DFT results

orthorhombic Cd₂ZnSe₃ (Imm2, orthorhombic) by DFT-HSE06 -> theoretical Eg^dir 1.67 eV [measured: Cd2ZnSe3 (alloy, P63mc): band gap 1.99 eV (295 K, photoluminescence)]
triclinic ZnNi₃B₄O₁₀ (P1, triclinic) by r2SCAN+U -> theoretical Eg^dir 4.11 eV
Na4OBr2 (I4/mmm) by DFT-HSE06 -> theoretical Eg^dir 3.46 eV
orthorhombic BaZn₂O₃ (Cmc2₁, orthorhombic) by DFT-HSE06 -> theoretical Eg^dir 3.54 eV